Mn3Co2Ni in P4/mmm, +1.6% biaxial strain in the (001) plane; PBEsol; volume per atom: 11.6 Å³/atom
orthorhombic GeS, +2% uniaxial deformation along [001]; GLLB-SC (remark: doubtful); m$_h$* (harmonic average over directions): 0.551 m₀ [experiment: unstrained GeS (orthorhombic layered, Pnma): hole mass 2.44 m_e (along c, 77 K, ARPES)]
wurtzite HgTe in P6$_3$mc, No. 186, with the lattice vectors of CdTe; PBEsol; shear modulus (VRH average): 13.41 GPa; modulus of elasticity (Hill average): 36.53 GPa; elastic constant C$_{11}$: 62.95 GPa; elastic constant C$_{12}$: 38.57 GPa; elastic constant C$_{13}$: 29.72 GPa; elastic constant C$_{33}$: 75.01 GPa [experiment: unstrained HgTe (F-43m): shear modulus 14.7 GPa, Young's modulus 39.4 GPa (290 K, Hill average from single-crystal stiffnesses)]
tetragonal SrPbTi$_2$O$_6$ in I4mm, No. 107; WC (remark: doubtful); average electron effective mass: 0.64 m₀
tetragonal YSc$_2$AlN$_4$ in I$\bar{4}$m2, No. 119; PET-OMat-S (machine-learned potential); lowest zone-center optical phonon frequency (negative if imaginary): -211.1 cm-1
trigonal Cu$_2$ZrP$_2$ in P$\bar{3}$m1, No. 164, uniaxial [0001] strain of +2.4%, laterally clamped; PET-OMAD-S (machine-learned potential); elastic strain energy: 5.357 meV atom⁻¹; uniaxial stress (+ tensile, − compressive): 4.698 GPa
tetragonal CuSe in P4/nmm, No. 129; r²SCAN+D3(BJ); volume per atom: 18.7 Å³/atom [experiment: CuSe (P63/mmc): volume 19.31 Å³/atom (diffraction)]
tetragonal NbAs in I4$_1$md, No. 109, -2.4% isotropic strain within the (001) plane; PBEsol; lattice parameter a: 3.358 Å; cell parameter along the c axis: 11.91 Å; mass density: 8.296 g/cc; mean nearest-neighbor separation: 2.579 Å; shortest Nb nearest-neighbour distance: 2.579 Å; longest Nb–neighbour distance in the first coordination sphere: 2.591 Å [experiment: unstrained NbAs (NbAs type, I41md): a = 3.452, c = 11.68 Å; unstrained NbAs (tetragonal, I41md): density 7.93 g/cm³]
TiVSi4 in Amm2, +2.4% biaxial strain in the (010) plane; vdW-DF-cx; electronic DOS in a window of about ±0.2 eV centered on the Fermi energy: 0.509 states/eV per atom
TaW2MoSe8 in Pmm2; LDA (remark: doubtful); electronic DOS in a window of about ±0.4 eV centered on the Fermi energy: 0.261 states/eV per atom
rhombohedral Mo$_6$MnSe$_8$ in R$\bar{3}$, No. 148; MACE-MPA-0 (machine-learned potential); heat of formation: -0.46 eV/atom
wurtzite BP; PBEsol+D3(BJ); calculated direct gap E$_g$,dir: 2.695 eV [experiment: BP (F-43m): smallest direct gap 4.25 eV (film, photo- and electroreflectance)]
SnSSe in Cm, +1% biaxial strain in the (001) plane; r²SCAN+D3(BJ); m$_h$* (harmonic average over directions): 0.462 m₀; elastic strain energy: 1.058 meV atom⁻¹; average in-plane stress (tensile positive): 0.711 GPa
zincblende GaAs in F$\bar{4}$3m, No. 216, at 3 gigapascals; PBEsol (remark: doubtful); volume per atom: 22.2 Å³/atom [experiment: GaAs (F-43m) at ambient pressure: volume 22.59 Å³/atom (diffraction)]
WP in I41md; PET-MAD-S 1.6 (machine-learned potential); elastic constant C$_{44}$: 106.7 GPa; VRH Poisson's ratio: 0.307; longitudinal sound velocity v$_l$ (polycrystalline): 5.716 km s⁻¹; S-wave velocity of the polycrystalline material: 3.017 km s⁻¹; θ$_D$ from the mean sound velocity: 412.3 K [experiment: WP (Pnma): Debye temperature 472 K (single crystal, calorimetric, low-temperature specific heat)]
tetragonal Mg$_2$PdZn in P4/mmm, No. 123, -2% uniaxial deformation along [110]; LDA; volume per atom: 15.5 Å³/atom
trigonal GaAlB$_2$N$_4$ in P3m1, No. 156, -1.5% isotropic strain within the (0001) plane; PBEsol; lattice parameter a: 2.813 Å; cell parameter along the c axis: 19.03 Å; mass density: 4.441 g/cc; mean nearest-neighbor separation: 1.668 Å; shortest B nearest-neighbour distance: 1.510 Å; longest B–neighbour distance in the first coordination sphere: 1.710 Å
monoclinic HfFeIn in P2$_1$/m, No. 11; PBE; lattice parameter a: 6.918 Å; b-axis length: 3.509 Å; cell parameter along the c axis: 8.927 Å; angle between the a and c axes of the conventional cell: 90.20 deg
orthorhombic Ba$_2$YInSe$_5$ in Cmc2$_1$, No. 36, +3% isotropic strain within the (001) plane; PET-OMat-S (machine-learned potential); elastic strain energy: 8.920 meV atom⁻¹; average in-plane stress (tensile positive): 1.490 GPa
rhombohedral ordered InP$_{0.5}$As$_{0.5}$ in R$\bar{3}$m, No. 166; GFN1-xTB (tight binding); shear modulus (VRH average): 40.66 GPa; modulus of elasticity (Hill average): 106.9 GPa; elastic constant C$_{11}$: 155.3 GPa; elastic constant C$_{12}$: 47.98 GPa; elastic constant C$_{13}$: 85.80 GPa; elastic constant C$_{33}$: 113.0 GPa
glaserite K$_3$NaS$_2$O$_8$; HSE06@PBE; calculated band-gap energy: 7.47 eV
BaCaAl8 in Cmmm; MACE-MPA-0 (machine-learned potential) (remark: without LO-TO splitting); highest optical phonon frequency at Γ: 332 cm-1
trigonal ordered ZnS$_{0.75}$Se$_{0.25}$ in P3m1, No. 156; PBE; average electron effective mass: 0.17 m₀
cubic Pr$_3$CdC in Pm$\bar{3}$m, No. 221; SevenNet-l3i5 (machine-learned potential); volume per atom: 27.7 Å³/atom